| crystal | space group | case | theory | remark | result | expt. |
|---|---|---|---|---|---|---|
| In₂Au | P6₃/mmc, No. 194 | - | PBEsol | - | D(E) averaged from about 0.4 eV below to about 0.4 eV above EF 0.346 states/eV per atom | - |
| Ga₄InAlAu₂La₂ | Pmm2, No. 25 | 1:1 superlattice | HISS | - | theoretical VBM–CBM gap 0.00 eV | - |
| Zn₂CoMn | P4/mmm, No. 123 | - | HSE06 | - | net spin moment 1.39 μB per atom | - |
| Ni2TeSe3S3 | P-31m | 2 + 2 superlattice | PBEsol | - | average volume per atom 18.0 Å³ per atom | - |
| K2Au4AsP | I-4 | 1 + 1 superlattice | HSE06 | doubtful | average volume per atom 32.6 Å³ per atom | - |
| orthorhombic palladium monogermanide | - | - | LDA | doubtful: it includes the strain energy of another functional's geometry | formation energy -0.51 eV atom⁻¹ | - |
| NaAgCu2Zr2S6 | C2/m | 2 + 2 superlattice | r2SCAN | doubtful | directionally averaged hole effective mass (harmonic mean) 0.626 m_0 | - |
| Tl2Ag2SeS | P21/m | 2 + 2 superlattice | PBEsol | - | average volume per atom 23.4 Å³ per atom | - |
| Ge₂HfZrO₆ | Pc, No. 7 | 2:2 superlattice | HSE06 | - | ρ 6.012 g/cm³; average nearest-neighbour interatomic distance 1.975 Å; a-axis lattice constant 4.132 Å; cell length b 11.56 Å; unit cell dimension c 5.910 Å; ∠(a, c) of the conventional cell 91.77 degrees | - |
| PbPt₄Y₂Ge | P6̄m2, No. 187 | 2:2 superlattice | optB88-vdW | doubtful: it includes the strain energy of another functional's geometry | formation energy -0.87 eV atom⁻¹ | - |
| Ag₂TiHf | P2₁/m, No. 11 | 2:2 superlattice | MACE-MPA-0 (machine-learned potential) | doubtful: it relaxed to a cell whose proportions differ from the given one's by over 8% | formation energy -0.07 eV atom⁻¹ | - |
| B1 potassium bromide | - | - | HSE06 | - | theoretical VBM–CBM gap 5.63 eV | optical gap = 6.7 eV (lowest absorption peak) |
| CuBSeS | P4̄, No. 81 | 2:2 superlattice | evGW0@PBEsol | - | theoretical VBM–CBM gap 2.22 eV | - |
| TiZrLa₂SiGe | P222, No. 16 | 2:2 superlattice | MACE-MPA-0 (machine-learned potential) | - | formation energy -0.62 eV atom⁻¹ | - |
| Mg2CoRhGa3 | Cm | 1 + 1 superlattice | r2SCAN | - | average volume per atom 15.9 Å³ per atom | - |
| Sn₂AuAgPd₄ | P4/mmm, No. 123 | 1:1 superlattice | SCAN | - | formation energy -0.38 eV atom⁻¹ | - |
| Lu₂La₂Ge₂O | I4/mmm, No. 139 | - | r2SCAN | - | average volume per atom 23.4 Å³ per atom | - |
| MnRb₂Br₄ | I4/mmm, No. 139 | - | DD-r2SCANH | not the ground state | maximum site-projected spin moment 4.691 μ_B | - |
| MgSiO3 post-perovskite | Cmcm | - | r2SCAN | - | average volume per atom 8.1 Å³ per atom | MgSiO3 (Pbca): volume = 10.43 Å³/atom (diffraction) |
| Mn₂PdCo | R3̄m, No. 166 | - | PBEsol | - | net spin moment 1.94 μB per atom | - |
| MgCo2Zn3Si2 | P3m1 | - | PBEsol | - | D(E) averaged from about 0.4 eV below to about 0.4 eV above EF 0.317 states/eV per atom | - |
| TiZrTe₂ | P6̄m2, No. 187 | 2:2 superlattice | HSE06 | - | theoretical VBM–CBM gap 0.00 eV | - |
| AgRu₄MoNb₂ | P4/mmm, No. 123 | - | rSCAN | doubtful: it includes the strain energy of another functional's geometry | formation energy -0.01 eV atom⁻¹ | - |
| K2TaNbO6 | R3m | 1 + 1 superlattice | r2SCAN | doubtful | directionally averaged hole effective mass (harmonic mean) 1.490 m_0 | - |